First-principles data

LaCuSO in #160 | SOGGA11-X | volume: 23.3 Å³/atom; vs experiment: LaCuSO (P4/nmm): volume 17.00 Å³/atom (diffraction)